Calculated properties

## Au3Sn2Ge2 in C2/m, (001) surface, 6.2 Å film
HSE results
remark: doubtful: it includes the strain energy of another functional's geometry
surface energy: 0.6 J m⁻²

## Hägg carbide (Fe5C2), (001) surface, film thickness 7.3 Å
HSE results
theoretical electronic band gap: 0.0 eV

## Ba2SrSb2 in P-3m1, Sn_{Sb}, substituted fraction x = 1/12
r²SCAN results
substitution energy: 1.8 eV

## H3OBr in R3m, N_{O}, substituted fraction x = 1/9
r²SCAN+D3(BJ)-ATM results
theoretical maximum bandgap in the neighbourhood of the Fermi energy: 4.202 eV
theoretical energy of the lowest unoccupied state relative to the highest occupied state: 0.808 eV

## SnSb3Te6 in Cm
r²SCAN+SOC results
theoretical electronic band gap: 0.0 eV

## BaGa4 in I4/mmm, Sr_{Ba}, substituted fraction x = 1/5
GGA-PBEsol results
substitution energy: 0.2 eV

## Ba3EuTi4O10 in I4/mmm
GGA-PBEsol results
ΔE_f: -3.0 eV per atom

## Sn2HgSe3 in C2/c, Te substituting for Se (4-fold site), 1 in 12
r²SCAN results
theoretical maximum bandgap in the neighbourhood of the Fermi energy: 0.469 eV
theoretical energy of the lowest unoccupied state relative to the highest occupied state: 0.469 eV

## Fe6GaGe in P-6m2, Ge_{Fe}⁰ (site 2 of 2), supercell of 24 atoms
vdW-DF-cx results
density of states N(E) averaged over approximately E_F ± 0.4 eV: 0.839 states/eV per atom
spin polarisation near the Fermi level: -29.58 %
total magnetization of the cell: 35.24 μ_B
largest local spin magnetic moment μ_spin: 2.183 μ_B

## MgSc2Se in R-3m, (11-20) surface, 5.4 Å film
PET-OMat-S (machine-learned potential) results
surface energy: 0.8 J m⁻²

## Cu2ZnSiO4 in C2/m, (010) surface, 7.0 Å film
r²SCAN+rVV10 results
electron affinity χ: 3.7 eV

## CaMgPt2Al2 (10-10) in P-3m1, film thickness 11.4 Å
r²SCAN results
mean nearest-neighbour distance: 2.621 angstrom
film thickness measured between the outermost atomic centers: 10.05 angstrom
smallest interatomic separation: 2.380 angstrom

## Sc3Ni2Cu3 in P-62m
GGA-PBEsol results
cell volume per atom: 15 A^3/atom

## SrMgAu2Zn2 in P-3m1
rMS-RPBEl results
remark: doubtful: it includes the strain energy of another functional's geometry
ΔE_f: -0.5 eV per atom

## Fr2MoOCl5 in I4mm, V_{O}⁰, supercell of 36 atoms
r²SCAN results
theoretical maximum bandgap in the neighbourhood of the Fermi energy: 0.818 eV
theoretical energy of the lowest unoccupied state relative to the highest occupied state: 0.818 eV

## BeAg2SnS4 in I-42m
r²SCAN results
unit cell dimension a: 5.253 angstrom
c-axis lattice parameter: 12.26 angstrom

## Ag4SiO4 (001) in P42/n, film thickness 7.0 Å
HSE12s results
theoretical electronic band gap: 1.5 eV

## La2PtN2 (110) in I4/mmm, film thickness 10.5 Å
HSE results
ionisation energy: 3.1 eV

## Ta3NbC (110) in C2/m, film thickness 12.5 Å
r²SCAN results
density of states N(E) averaged over approximately E_F ± 0.2 eV: 0.738 states/eV per atom

## AgGaTe2 in P21/c
r²SCAN+rVV10 results
theoretical lowest direct band-gap energy E_dir: 0.925 eV
experiment: AgGaTe2 (chalcopyrite, I-42d): band gap = 1.32 eV (direct)

## Cd6S2SeTe3 in P3m1, Te_{Cd}⁰ (site 2 of 6), supercell of 36 atoms
B3LYP results
theoretical maximum bandgap in the neighbourhood of the Fermi energy: 1.321 eV
theoretical energy of the lowest unoccupied state relative to the highest occupied state: 1.321 eV

## Cu2Al2STe3 in C2
HSE results
ΔE_f: -0.6 eV per atom

## Sc4TiAl3 in P4/mmm
GGA-PBEsol results
density of states N(E) averaged over approximately E_F ± 0.4 eV: 0.783 states/eV per atom
spin polarisation near the Fermi level: 7.92 %
largest local spin magnetic moment μ_spin: 1.653 μ_B

## BaCaMg in C2/m, La_{Ca}, substituted fraction x = 1/12
GGA-PBEsol results
density of states N(E) averaged over approximately E_F ± 0.4 eV: 1.264 states/eV per atom

## ScGe2 (100) in Cmcm, film thickness 7.7 Å
optB86b-vdW results
density of states N(E) averaged over approximately E_F ± 0.2 eV: 0.590 states/eV per atom

## MgIrO4 in Pnc2, S substituting for O (next to 2 Ir and 1 Mg), 1 in 16
r²SCAN results
remark: doubtful
substitution energy: 1.8 eV

## WAl12 in Im-3, La_{W}, substituted fraction x = 1/4
r²SCAN results
density of states N(E) averaged over approximately E_F ± 0.4 eV: 0.389 states/eV per atom

## UPb2 (100) in Cmmm, film thickness 6.7 Å
HSE results
remark: doubtful: the result may have an error that comes from the set-up or the analysis
largest local spin magnetic moment μ_spin: 2.047 μ_B

## Lu2Si2O7 in P21/c, V_{Si}⁰, supercell of 44 atoms
HSE results
theoretical maximum bandgap in the neighbourhood of the Fermi energy: 3.079 eV
theoretical energy of the lowest unoccupied state relative to the highest occupied state: 2.673 eV
total magnetization of the cell: 4 μ_B
largest local spin magnetic moment μ_spin: 0.920 μ_B
experiment: undoped Lu2Si2O7 (C2/m): optical gap = 7.15 eV (10 K, exciton peak in synchrotron VUV luminescence excitation)

## ordered Hf2Se0.5S0.5 in P-6m2, Mo_{Hf} (3-fold site), substituted fraction x = 1/16
HSE results
substitution energy: 2.5 eV

## NiCo2S4 in Fd-3m
GGA-PBEsol results
density of states N(E) averaged over approximately E_F ± 0.4 eV: 0.531 states/eV per atom

## RbCrSe2 in R3m, Cu_{i}⁰, vs. pure elements, 28 atoms/cell
GGA-PBEsol results
defect formation energy: 1.5 eV